Simulation summary

- FeAs2 in #58, substitutional Mn on the Fe site, 1 in 8: DFT (PBEsol) energy of substitution 0.4 eV
- Cr2Tl in #139, (100) slab, 4.5 Å film: SevenNet-l3i5 (machine-learned potential) specific surface energy 1.7 J/m^2
- Ga2PSb in R3m, neutral H interstitial, 28-atom cell: DFT-LDA average DOS within approximately ±0.4 eV of the Fermi level 0.131 states/eV per atom
- Ti2ZrCN2 in #107, substitutional P on the N site (next to 2 Ti and 4 Zr), 1 in 10: r2SCAN meta-GGA energy of substitution 4.5 eV
- Mg6TeSeO12 in #148: rSCAN (remark: doubtful) hole effective mass (harmonic mean over directions) 4.528 m0
- Ni2PtFe3 in #12: DFT (PBEsol) (remark: doubtful: it includes the strain energy of another functional's geometry) E_f 0.0 eV atom⁻¹
- L12 Ni3Fe in #221: DFT-LDA DOS spin polarization near EF -59.03 %, maximum spin magnetic moment on a single atom 2.749 Bohr magnetons; vs measured: ordered moment = 2.97 μB (Cu3Au type, for Fe, ordered, neutron diffraction)
- CuSnO2 in #99, 2D sheet, 3 layers: rev-vdW-DF2 (remark: doubtful) average DOS within approximately ±0.2 eV of the Fermi level 0.296 states/eV per atom
- LiBiO3 in R-3c: HSE06@PBE (remark: doubtful) calculated largest energy gap near the Fermi level 1.495 eV; vs measured: LiBiO3 (Pccn): optical gap = 1.7 eV (diffuse reflectance)
- YSc2In2N5 in R3m, neutral N vacancy (site 5 of 5), 30-atom cell: DFT (PBEsol) calculated largest energy gap near the Fermi level 0.625 eV, calculated E_LUMO − E_HOMO 0.000 eV
- MgAg2 in Fd-3m: r2SCAN meta-GGA calculated energy gap 0.0 eV
- Na2LiTe3 in #63: DFT (PBEsol) average DOS within approximately ±0.4 eV of the Fermi level 0.348 states/eV per atom
- PtBi2 in #139, (100) slab, 5.1 Å film: DFT (PBEsol) average DOS within approximately ±0.2 eV of the Fermi level 0.512 states/eV per atom
- Mg2Ag, film, in (001) orientation,, about 10 Å thick, with Zn for the outermost Mg: PBE+D4 work function Φ 3.9 eV
- SnSiO4 in #65, neutral vacancy on the Si sublattice, under +1.5% of biaxial strain in the (001) plane ({001} on the underlying tetragonal axes), 24-atom cell: DFT-LDA maximum spin magnetic moment on a single atom 0.621 Bohr magnetons
- CdMgSSe in #160, (11-20) slab, 8.3 Å film: HSE06@PBE calculated energy gap 3.0 eV
- NiSi in Pmmn, (010) surface, 6.5 Å film: PW91 work function Φ 4.9 eV; vs measured: NiSi (Pnma): work function = 4.82 eV
- La2H5 in #141, substitutional F on the H site (14-fold site), 5% F: MS2 average DOS within approximately ±0.4 eV of the Fermi level 0.161 states/eV per atom
- Bi2O2Se in I4/mmm, (101) surface, 3.7 Å film: DFT-LDA specific surface energy 0.6 J/m^2
- Ge2Sc2Te5 in #164, substitutional Hg on the Sc site, 1 in 8: SCAN (remark: doubtful: it includes the strain energy of another functional's geometry) energy of substitution 3.1 eV
- HfTa2C3 in #12, substitutional vanadium on the Ta site, 1 in 10: DFT (PBE) average DOS within approximately ±0.4 eV of the Fermi level 0.306 states/eV per atom
- CdGeN2 in #156, (11-20) slab, 6.6 Å film: PW91 electron affinity (EA) 4.8 eV
- TiW7 in P2/m, Zr substituting for Ti, 1 in 4: DFT (PBE) average DOS within approximately ±0.4 eV of the Fermi level 0.503 states/eV per atom
- In4AlGaP4As2 in #21: DFT-LDA volume 24 Å³ per atom
- Re4S5Se3 in #6: PET-OMat-S (machine-learned potential) (remark: doubtful: it includes the strain energy of another functional's geometry) E_f -0.3 eV atom⁻¹
- defect chalcopyrite ZnGa2Se4 in #82: DFT (PBEsol) E_f -0.6 eV atom⁻¹
- CoHf, film, in (110) orientation,, about 9 Å thick, with Sn for the outermost Hf: DFT (PBEsol) work function Φ 4.6 eV
- WMo3S2Te6 in P-6m2, I substituting for S, 1 in 6: DFT (PBEsol) (remark: doubtful) total spin moment ms of the cell 0.001 Bohr magnetons, maximum spin magnetic moment on a single atom 0.000 Bohr magnetons
- MgCd2SeTe2 in #156, (11-20) slab, 9.1 Å film: HSE06@PBE calculated smallest direct gap 2.361 eV
- PtPd2NiSi4 in #6: DFT (PBEsol) average DOS within approximately ±0.4 eV of the Fermi level 0.268 states/eV per atom
- B2NP in #160, (11-20) slab, 4.3 Å film: DFT (PBE) work function Φ 5.5 eV
- MgZn3O4 in R3m: HSEsol calculated smallest direct gap 2.707 eV; vs measured: MgZn3O4 (alloy, P63mc): band gap = 3.83 eV (film, optical absorption)